Calculated properties

## Fe1 I1 S2 in C2/m, (001) in-plane biaxial strain of +3%
DFT (PBEsol) results
density of states within about 0.4 eV of the Fermi level: 0.852 states/eV per atom
largest spin moment on one atom: 0.536 μB
mean in-plane stress, positive in tension: 4.538 GPa

## S2 Se1 Te2 Zn5 in Cm
HSE06 hybrid DFT results
mean distance from the Zn site to its 4 nearest neighbours: 2.502 Å

## Co1 Ta2 in I4/mcm, +3% strain along [110], no Poisson relaxation
DFT (PBEsol) results
energy relative to the unstrained cell: 13.80 meV/atom
uniaxial stress, positive in tension: 9.509 GPa

## O6 Pb1 Sn2 Sr1 in I4̄2m, (100) in-plane biaxial strain of +3%
MN15-L results
calculated band gap: 2.3 eV

## Sc5 Ti1 Zn6 in Immm
HSE06 hybrid DFT results
volume: 18 Å³ per atom

## Hf2 S4 Se2 Sn1 in P3m1, (0001) in-plane biaxial strain of +0.75%
DFT-LDA results
energy relative to the unstrained cell: 1.151 meV/atom
mean in-plane stress, positive in tension: 1.183 GPa

## Gd1 In1 Ni4 in F4̄3m, lattice parameters set to UNi₄In values
DFT (PBEsol) results
net magnetic moment: 1.2 μB per atom
experimental value: unstrained Gd1 In1 Ni4 (F-43m): saturation moment per atom 1.15 μB (powder, 2 K, SQUID magnetometry)

## CaCrRh2 in P4/mmm
r2SCAN meta-GGA results
remark: doubtful
orbital moment of the most magnetic element: 0.012 μB

## Ga1 Ru2 Sc3 in P4/mmm
PBEsol+DMFT results
largest lasting moment of a d shell in the paramagnet: 0.034 μB
largest instantaneous moment of a d shell: 1.437 μB
mass enhancement of the quasiparticles: 1.051

## Al6 As1 Ga2 N4 Sb3 in Cm
MS-PBEl results
calculated band gap: 0.0 eV

## Cd4 Mg1 Se5 in I4̄
GW (G0W0@PBE) results
calculated smallest direct gap: 1.894 eV

## C1 Se2 in Pna2₁
r2SCAN+rVV10 results
volume: 29 Å³ per atom